{"formula": "cubic boron arsenide", "sg": "F-43m", "xc": "DFT (PBEsol)", "remark": "without LO-TO splitting", "highest phonon wavenumber at q = 0 (without LO–TO splitting) [cm^-1]": 690, "experiment": "highest zone-centre phonon 698 cm⁻¹ (zinc blende, single crystal, 294 K, Raman spectroscopy)"}